Q: What does PBEsol give for In3AlPNSb2 [Pm]?
A: The average volume per atom is 24.6 A^3/atom.

Task: estimate the PET-OMAD-S+D3(BJ) (machine-learned potential) result for BeCdSe2 [Cm] (at p = 1 GPa).
Answer: average volume per atom 20.8 A^3/atom

Task: estimate the r²SCAN result for Al2Ga2N3P [Cm].
Answer: average volume per atom 12.9 A^3/atom

Task: estimate the HSE06+D3(BJ) result for Al2ZrN2 [C2/m].
Answer: average volume per atom 11.1 A^3/atom

Task: estimate the r²SCAN result for L12 Mn3Ge [Pm-3m] (-2.4% uniaxial strain parallel to [001]).
Answer: average volume per atom 13.4 A^3/atom

Q: What does EAM (force field) give for Au3Pd2 [Immm]?
A: The average volume per atom is 16.1 A^3/atom.

Q: What does HSE06 give for LiAgAsCl6 [C2]?
A: The average volume per atom is 28.0 A^3/atom.

Task: estimate the LDA result for InAl2P2As [Cm].
Answer: average volume per atom 22.2 A^3/atom

Task: estimate the r²SCAN result for CrCo4 [I4/m] (remark: doubtful).
Answer: average volume per atom 11.2 A^3/atom

Task: estimate the TM result for MgRhCu2 [P4/mmm].
Answer: average volume per atom 13.1 A^3/atom

Q: What does LAK give for BaCaBeN2 [Cmcm]?
A: The average volume per atom is 18.1 A^3/atom.

Task: estimate the r2SCAN+SOC result for LaAg2Si2 [I4/mmm].
Answer: average volume per atom 19.8 A^3/atom
As measured, it has a volume of 19.63 Å³/atom (diffraction).

Task: estimate the PBEsol result for BaSr3Ga4In4 [Pm].
Answer: average volume per atom 26.4 A^3/atom

Task: estimate the PBEsol result for Ag2CdSnSTe3 [Cm] (-2% uniaxial strain parallel to [010]).
Answer: average volume per atom 30.1 A^3/atom

Task: estimate the HSE06 result for AgNi5 [Cmmm] (remark: doubtful: the cell isn't fully relaxed).
Answer: average volume per atom 13.1 A^3/atom

Q: What does rSCAN give for AlB2N3 [Imm2] (at 2 GPa)?
A: The average volume per atom is 7.2 A^3/atom.